{"compound": "orthorhombic HfNbN2", "space_group": "Imma", "system": "at a pressure of 5 GPa", "method": "DFT (PBEsol)", "a-axis lattice constant [angstrom]": 6.242, "lattice parameter b [angstrom]": 8.822, "unit cell dimension c [angstrom]": 6.241, "mass per unit volume [g cm⁻³]": 11.57, "average nearest-neighbor distance [angstrom]": 2.198, "distance from niobium to the closest atom in its first coordination shell [angstrom]": 2.205}
{"compound": "YCI", "system": "sheet", "method": "DFT (PBEsol)", "a-axis lattice constant [angstrom]": 3.835, "lattice parameter b [angstrom]": 7.171, "average nearest-neighbor distance [angstrom]": 2.238, "z_max − z_min of the atomic positions [angstrom]": 6.911, "distance from carbon to the closest atom in its first coordination shell [angstrom]": 1.327, "d_max from C to its first coordination shell [angstrom]": 1.327}
{"compound": "monoclinic ScInO2Se", "space_group": "P2/m", "method": "DFT (PBEsol)", "a-axis lattice constant [angstrom]": 4.245, "lattice parameter b [angstrom]": 3.389, "unit cell dimension c [angstrom]": 6.152, "mass per unit volume [g cm⁻³]": 5.392, "average nearest-neighbor distance [angstrom]": 2.169, "conventional-cell β [degrees]": 109.6}
{"compound": "monoclinic PbSn9", "space_group": "C2", "method": "DFT (PBEsol)", "remark": "doubtful: the k-mesh, or the interpolation on it, may be too coarse", "a-axis lattice constant [angstrom]": 10.44, "lattice parameter b [angstrom]": 8.366, "unit cell dimension c [angstrom]": 6.274}
{"compound": "trigonal SnGeSi2O8", "space_group": "P3m1", "method": "r2SCAN meta-GGA", "a-axis lattice constant [angstrom]": 5.474, "unit cell dimension c [angstrom]": 9.372, "mass per unit volume [g cm⁻³]": 2.564, "average nearest-neighbor distance [angstrom]": 1.664}
{"compound": "trigonal Ga4TeSe2S", "space_group": "P3m1", "method": "PBE+D3(BJ)", "a-axis lattice constant [angstrom]": 3.819, "unit cell dimension c [angstrom]": 15.87, "mass per unit volume [g cm⁻³]": 4.942, "average nearest-neighbor distance [angstrom]": 2.474, "distance from sulfur to the closest atom in its first coordination shell [angstrom]": 2.420, "d_max from S to its first coordination shell [angstrom]": 2.420}
{"compound": "monoclinic Pb4SSeTe2", "space_group": "C2/m", "system": "uniaxial strain ε = +1.5% along [100]", "method": "DFT-LDA", "a-axis lattice constant [angstrom]": 14.65, "lattice parameter b [angstrom]": 4.335, "unit cell dimension c [angstrom]": 7.530, "mass per unit volume [g cm⁻³]": 8.428, "average nearest-neighbor distance [angstrom]": 3.027, "distance from sulfur to the closest atom in its first coordination shell [angstrom]": 2.964}
{"compound": "rhombohedral Mn2TeSe", "space_group": "R-3m", "method": "DFT (PBEsol)", "a-axis lattice constant [angstrom]": 3.857, "unit cell dimension c [angstrom]": 18.92, "mass per unit volume [g cm⁻³]": 6.468, "average nearest-neighbor distance [angstrom]": 2.681, "distance from selenium to the closest atom in its first coordination shell [angstrom]": 2.630, "d_max from Se to its first coordination shell [angstrom]": 2.630}
{"compound": "β-LiAl", "space_group": "Fd-3m", "system": "(111)-plane biaxial strain: -2%", "method": "DFT (PBEsol)", "a-axis lattice constant [angstrom]": 6.247, "mass per unit volume [g cm⁻³]": 1.849, "average nearest-neighbor distance [angstrom]": 2.688, "distance from aluminum to the closest atom in its first coordination shell [angstrom]": 2.691, "d_max from Al to its first coordination shell [angstrom]": 2.747, "strain along the (111) plane normal [%]": 0.520, "experiment": "unstrained LiAl (δ (B32), Fd-3m): a = 6.38 Å; unstrained LiAl (δ, cubic, Fd-3m): density = 1.725 g/cm³"}
{"compound": "VFeC", "space_group": "P3m1", "system": "at 8 GPa", "method": "DFT (PBEsol)", "a-axis lattice constant [angstrom]": 2.833, "unit cell dimension c [angstrom]": 4.100, "mass per unit volume [g cm⁻³]": 6.923, "average nearest-neighbor distance [angstrom]": 1.913, "distance from vanadium to the closest atom in its first coordination shell [angstrom]": 1.984, "d_max from V to its first coordination shell [angstrom]": 1.984}
{"compound": "hexagonal Dy3Ni7B2", "space_group": "P6_3/mmc", "method": "DFT (PBE)", "a-axis lattice constant [angstrom]": 5.068, "unit cell dimension c [angstrom]": 14.27, "experiment": "a = 5.078, c = 14.331 Å (diffraction)"}
{"compound": "CaCu5-type YCo5", "system": "uniaxial strain ε = -1.5% along [0001]", "method": "DFT (PBEsol)", "a-axis lattice constant [angstrom]": 4.854, "unit cell dimension c [angstrom]": 3.836, "mass per unit volume [g cm⁻³]": 8.138, "average nearest-neighbor distance [angstrom]": 2.446, "distance from yttrium to the closest atom in its first coordination shell [angstrom]": 2.802, "d_max from Y to its first coordination shell [angstrom]": 3.093, "experiment": "unstrained YCo5 (P6/mmm): a = 4.942, c = 3.976 Å (diffraction); unstrained YCo5 (hexagonal, P6/mmm): density = 7.69 g/cm³"}
{"compound": "orthorhombic WMoO6", "space_group": "Imma", "method": "r2SCAN meta-GGA", "a-axis lattice constant [angstrom]": 7.487, "lattice parameter b [angstrom]": 7.487, "unit cell dimension c [angstrom]": 8.038, "mass per unit volume [g cm⁻³]": 5.540, "average nearest-neighbor distance [angstrom]": 1.812, "distance from tungsten to the closest atom in its first coordination shell [angstrom]": 1.739}
{"compound": "rhombohedral Cd5Sn", "space_group": "R32", "method": "DFT (PBEsol)", "a-axis lattice constant [angstrom]": 5.293, "unit cell dimension c [angstrom]": 16.25, "mass per unit volume [g cm⁻³]": 8.603, "average nearest-neighbor distance [angstrom]": 3.036, "distance from tin to the closest atom in its first coordination shell [angstrom]": 3.056, "d_max from Sn to its first coordination shell [angstrom]": 3.238}
{"compound": "orthorhombic ZnGa2S2Se2", "space_group": "Cmm2", "method": "DFT-LDA", "remark": "doubtful", "a-axis lattice constant [angstrom]": 7.359, "mean Ga-site bond distance (CN = 4) [angstrom]": 2.344}
{"compound": "monoclinic Sc7InN8", "space_group": "C2/m", "system": "(010)-plane biaxial strain: +1%", "method": "DFT (PBE)", "a-axis lattice constant [angstrom]": 11.23, "lattice parameter b [angstrom]": 6.385, "unit cell dimension c [angstrom]": 5.613, "mass per unit volume [g cm⁻³]": 4.741, "average nearest-neighbor distance [angstrom]": 2.244, "distance from indium to the closest atom in its first coordination shell [angstrom]": 2.331}
{"compound": "WMoS2Se2", "system": "2D form", "method": "DFT (PBE)", "a-axis lattice constant [angstrom]": 3.249, "lattice parameter b [angstrom]": 5.626, "average nearest-neighbor distance [angstrom]": 2.458, "z_max − z_min of the atomic positions [angstrom]": 3.383, "distance from sulfur to the closest atom in its first coordination shell [angstrom]": 2.417, "d_max from S to its first coordination shell [angstrom]": 2.422}
{"compound": "tetragonal V2H", "space_group": "I4_1/amd", "system": "(001)-plane biaxial strain: -2%", "method": "r2SCAN meta-GGA", "a-axis lattice constant [angstrom]": 5.736, "unit cell dimension c [angstrom]": 6.758, "mass per unit volume [g cm⁻³]": 6.147, "average nearest-neighbor distance [angstrom]": 1.811, "distance from vanadium to the closest atom in its first coordination shell [angstrom]": 1.811, "d_max from V to its first coordination shell [angstrom]": 1.811, "experiment": "unstrained V2H (β1, tetragonal, I41/amd): a = 6.035 Å (neutron diffraction)"}
{"compound": "In2ClBr", "space_group": "Amm2", "method": "DFT (PBEsol)", "a-axis lattice constant [angstrom]": 4.440, "lattice parameter b [angstrom]": 4.386, "unit cell dimension c [angstrom]": 11.91, "mass per unit volume [g cm⁻³]": 4.941, "average nearest-neighbor distance [angstrom]": 2.899}
{"compound": "orthorhombic WMoO4", "space_group": "Cmmm", "system": "at a pressure of 8 GPa", "method": "DFT (PBEsol)", "a-axis lattice constant [angstrom]": 6.906, "unit cell dimension c [angstrom]": 2.659, "mass per unit volume [g cm⁻³]": 8.975, "average nearest-neighbor distance [angstrom]": 1.942, "mean Mo-site bond distance (CN = 6) [angstrom]": 2.000}
{"compound": "tetragonal Sn3Ge", "space_group": "P-4m2", "system": "(001)-plane biaxial strain: -2.4%", "method": "DFT (PBE)", "a-axis lattice constant [angstrom]": 4.441, "unit cell dimension c [angstrom]": 6.591, "mass per unit volume [g cm⁻³]": 5.477, "average nearest-neighbor distance [angstrom]": 2.735, "distance from tin to the closest atom in its first coordination shell [angstrom]": 2.703, "d_max from Sn to its first coordination shell [angstrom]": 2.830}
{"compound": "orthorhombic ZrW2TiSi4", "space_group": "Pmm2", "system": "at a pressure of 4 GPa", "method": "r2SCAN meta-GGA", "a-axis lattice constant [angstrom]": 3.178, "lattice parameter b [angstrom]": 7.810, "unit cell dimension c [angstrom]": 4.907, "mass per unit volume [g cm⁻³]": 8.441, "average nearest-neighbor distance [angstrom]": 2.569, "distance from silicon to the closest atom in its first coordination shell [angstrom]": 2.536}
{"compound": "orthorhombic HfGeO4", "space_group": "Cmmm", "system": "uniaxial strain ε = +0.75% along [010]", "method": "DFT (PBE)", "a-axis lattice constant [angstrom]": 6.568, "lattice parameter b [angstrom]": 6.750, "unit cell dimension c [angstrom]": 3.069, "mass per unit volume [g cm⁻³]": 7.692, "average nearest-neighbor distance [angstrom]": 1.961, "distance from germanium to the closest atom in its first coordination shell [angstrom]": 1.918}
{"compound": "orthorhombic Na2Bi2SO3", "space_group": "Imm2", "system": "at a pressure of 4 GPa", "method": "DFT (PBE)", "a-axis lattice constant [angstrom]": 4.649, "lattice parameter b [angstrom]": 4.732, "unit cell dimension c [angstrom]": 13.78, "mass per unit volume [g cm⁻³]": 5.958, "average nearest-neighbor distance [angstrom]": 2.347, "d_max from Bi to its first coordination shell [angstrom]": 2.371}